Computed values

Calculations on CsPbInCl6 in P312 (+1.5% biaxial strain in the (0001) plane) with WC yield a calculated min. direct gap of 3.656 eV.
With evGW0@r²SCAN, we obtain for Li<sub>2</sub>CaPH in Cmcm, orthorhombic (same cell size and shape as Li<sub>2</sub>SrPH) a calculated min. direct gap of 2.778 eV.
With r²SCAN, we obtain for Cd2Mg4S5Se in P3m1 (+3% shear strain between [11-20] and [0001]) a calculated min. direct gap of 1.784 eV.
With LDA, we obtain for TiSn<sub>2</sub>PtSe<sub>8</sub> in P2/m, monoclinic (remark: doubtful: the gap is so narrow that the bands may be crossed or inverted) a calculated min. direct gap of 0.065 eV.
Calculations on LiInC in P6<sub>3</sub>/mmc, hexagonal with LDA yield a calculated min. direct gap of 0.395 eV.
With HSE06, we obtain for Rb<sub>2</sub>Hg<sub>3</sub>Pb<sub>2</sub>S<sub>8</sub> in P-1, triclinic a calculated min. direct gap of 2.071 eV.
With LDA, we obtain for SrHOF in P6<sub>3</sub>mc, hexagonal (+4.5% shear, axes [1-100] and [11-20]) a calculated min. direct gap of 4.849 eV.
Calculations on C<sub>8</sub>H<sub>18</sub>N<sub>2</sub>Se<sub>4</sub> in C2/m, monoclinic with r²SCAN+D3(BJ) yield a calculated min. direct gap of 1.843 eV.
Calculations on TaRuFeIn in F-43m with HSE06 yield a calculated min. direct gap of 1.223 eV, a shear modulus (VRH average) of 134.8 GPa, a modulus of elasticity (Hill average) of 338.3 GPa, a C11 of 384.9 GPa, a C12 of 152.2 GPa and a C44 of 148.8 GPa.
Calculations on GaAlN2 in Cm (-2.4% biaxial strain in the (001) plane) with r²SCAN yield a calculated min. direct gap of 3.611 eV.
With HSE06+D3, we obtain for orthorhombic HgO (-1.6% (010) biaxial strain) a calculated min. direct gap of 3.109 eV, a hole conductivity effective mass (directional harmonic mean) of 1.254 m₀, a strain energy of 2.866 meV/atom and a mean in-plane stress σ<sub>∥</sub> (positive = tensile) of -1.592 GPa.
Calculations on LaSiNbO<sub>6</sub> in P-31c, trigonal with r²SCAN yield a calculated min. direct gap of 3.610 eV.
With HSE12s, we obtain for C12H12N2S2 in P-1 (at 3 GPa) a calculated min. direct gap of 3.394 eV and a hole conductivity effective mass (directional harmonic mean) of 1.497 m₀.
With HSE06, we obtain for ordered Al<sub>1.5</sub>Ga<sub>2.5</sub>C<sub>3</sub> in Pm, monoclinic a calculated min. direct gap of 1.959 eV.
Calculations on Cd<sub>3</sub>Pb<sub>2</sub>Se<sub>5</sub> in Imm2, orthorhombic with HSE06 yield a calculated min. direct gap of 2.383 eV.
Calculations on CaSnTeO<sub>6</sub> in P312, trigonal (under uniaxial strain of +2% in the [1-100] direction) with mBJ yield a calculated min. direct gap of 5.007 eV.
With r²SCAN50+SOC, we obtain for C<sub>9</sub>H<sub>8</sub>INO<sub>2</sub>S in P-1, triclinic (at 3 gigapascals) a calculated min. direct gap of 5.944 eV.
Calculations on Sc<sub>3</sub>InO<sub>6</sub> in R3, rhombohedral (same cell size and shape as Sc<sub>3</sub>VO<sub>6</sub>) with evGW0@r²SCAN yield a calculated min. direct gap of 6.432 eV and a median optical transition energy of 10.48 eV.
Calculations on ordered Sn<sub>0.5</sub>Ge<sub>0.5</sub>Se<sub>2</sub> in P-42c, tetragonal with HSE06 yield a calculated min. direct gap of 1.226 eV and a hole conductivity effective mass (directional harmonic mean) of 0.366 m₀.
With LDA, we obtain for Al<sub>7</sub>P<sub>6</sub>Sb in Cm, monoclinic a calculated min. direct gap of 0.539 eV.
With HSE06, we obtain for Al<sub>5</sub>Ga<sub>2</sub>P<sub>6</sub>As in R3m, rhombohedral (at 1 gigapascals) a calculated min. direct gap of 2.809 eV.
Calculations on C<sub>7</sub>H<sub>3</sub>F<sub>2</sub>N in P2<sub>1</sub>/m, monoclinic (at 1 gigapascals) with LDA yield a calculated min. direct gap of 3.209 eV.
Calculations on C14H12N2O4 in P-1 with r²SCAN+D3(BJ) yield a calculated min. direct gap of 3.171 eV.
With DD-r²SCANH, we obtain for cubic CaF<sub>2</sub> (under uniaxial strain of -0.5% in the [111] direction) a calculated min. direct gap of 12.98 eV. Experiment gives unstrained CaF2 (Fm-3m) a smallest direct gap of 12.1 eV (far-UV reflectance).